| crystal | space group | method | remark | result | expt. |
|---|---|---|---|---|---|
| antifluorite Mg2C | - | r²SCAN | - | arithmetic mean of the Voigt and Reuss shear moduli 89.64 GPa; isotropic Young's modulus in the Voigt–Reuss–Hill (VRH) scheme 207.2 GPa; elastic modulus C11 303.6 GPa; elastic modulus C12 -1.23 GPa; elastic modulus C44 61.89 GPa | - |
| In3PAs2 | P3m1, trigonal | GFN1-xTB (tight binding) | - | arithmetic mean of the Voigt and Reuss shear moduli 16.71 GPa; isotropic Young's modulus in the Voigt–Reuss–Hill (VRH) scheme 45.69 GPa; elastic modulus C11 83.39 GPa; elastic modulus C12 46.12 GPa; elastic modulus C13 41.81 GPa; elastic modulus C33 90.56 GPa | - |
| MgCoO2 | R-3m, rhombohedral | PET-OMat-S (machine-learned potential) | - | arithmetic mean of the Voigt and Reuss shear moduli 102.4 GPa; isotropic Young's modulus in the Voigt–Reuss–Hill (VRH) scheme 248.6 GPa; elastic modulus C11 289.8 GPa; elastic modulus C12 78.22 GPa; elastic modulus C13 66.62 GPa; elastic modulus C33 301.1 GPa | - |
| Mg4MnO5 | I4/mmm, tetragonal | MACE-MPA-0 (machine-learned potential) | - | arithmetic mean of the Voigt and Reuss shear moduli 91.65 GPa; isotropic Young's modulus in the Voigt–Reuss–Hill (VRH) scheme 225.0 GPa; elastic modulus C11 287.7 GPa; elastic modulus C12 47.57 GPa; elastic modulus C13 92.00 GPa; elastic modulus C33 203.4 GPa | - |
| Pt3Zn3Sn2 | Pm | PET-OMat-S (machine-learned potential) | - | arithmetic mean of the Voigt and Reuss shear moduli 27.34 GPa; isotropic Young's modulus in the Voigt–Reuss–Hill (VRH) scheme 74.59 GPa; Hill-averaged Poisson ratio 0.364; longitudinal acoustic velocity (polycrystalline average) 3.275 km s⁻¹; speed of sound (shear waves, polycrystal) 1.514 km s⁻¹; Debye temperature ΘD from the average sound velocity 194.7 K | - |
| CdO | P42/mnm, tetragonal | LDA | - | arithmetic mean of the Voigt and Reuss shear moduli 12.55 GPa; isotropic Young's modulus in the Voigt–Reuss–Hill (VRH) scheme 36.13 GPa; elastic modulus C11 98.89 GPa; elastic modulus C12 89.76 GPa; elastic modulus C13 111.2 GPa; elastic modulus C33 175.8 GPa | - |
| Sn3Ge3Si2 | P3m1 | LDA | doubtful | arithmetic mean of the Voigt and Reuss shear moduli 36.22 GPa; isotropic Young's modulus in the Voigt–Reuss–Hill (VRH) scheme 90.33 GPa; elastic modulus C11 103.6 GPa; elastic modulus C12 39.63 GPa; elastic modulus C13 26.48 GPa; elastic modulus C33 145.2 GPa | - |
| NbN | Fm-3m, cubic | MACE-MPA-0 (machine-learned potential) | - | arithmetic mean of the Voigt and Reuss shear moduli 63.74 GPa; isotropic Young's modulus in the Voigt–Reuss–Hill (VRH) scheme 179.8 GPa; elastic modulus C11 635.2 GPa; elastic modulus C12 184.8 GPa; elastic modulus C44 17.10 GPa; Hill-averaged Poisson ratio 0.410 | shear modulus 165 GPa (Voigt average of elastic constants measured by neutron scattering), Young's modulus 400 GPa (sound velocity), C11 608 GPa (295 K, neutron scattering), C12 134 GPa (295 K, neutron scattering), C44 117 GPa (295 K, neutron scattering), Poisson's ratio 0.26 (sound velocity) |